Computed values

Within r2SCAN+rVV10, TiCaN2 (I-42d) is found to have a cell volume per atom of 14.1 Å3/atom. Experiment gives TiCaN2 (Pmmn) a volume of 13.41 Å³/atom (293 K, diffraction).

Within r2SCAN+rVV10, CsNaSe3 (Cmc21) (no spin) is found to have a cell volume per atom of 31.1 Å3/atom.

MgSr3BaSe5 (R3m) was studied in r2SCAN, where its cell volume per atom equals 29.7 Å3/atom.

RbSnI3 (Pm-3m) was studied in HSEsol, where its cell volume per atom equals 46.5 Å3/atom. Measurements on RbSnI3 (Pnma) find a volume of 41.84 Å³/atom (diffraction).

AlPtZr (P-62c) was studied in r2SCAN, where its cell volume per atom equals 17.7 Å3/atom.

Within r2SCAN, CrCo2AgS4 (C2/m) is found to have a cell volume per atom of 18.9 Å3/atom.

LuSi (Pnma) was studied in r2SCAN, where its cell volume per atom equals 19.8 Å3/atom.

Within r2SCAN+D4, HfMoO7Te (P3) is found to have a cell volume per atom of 18.3 Å3/atom.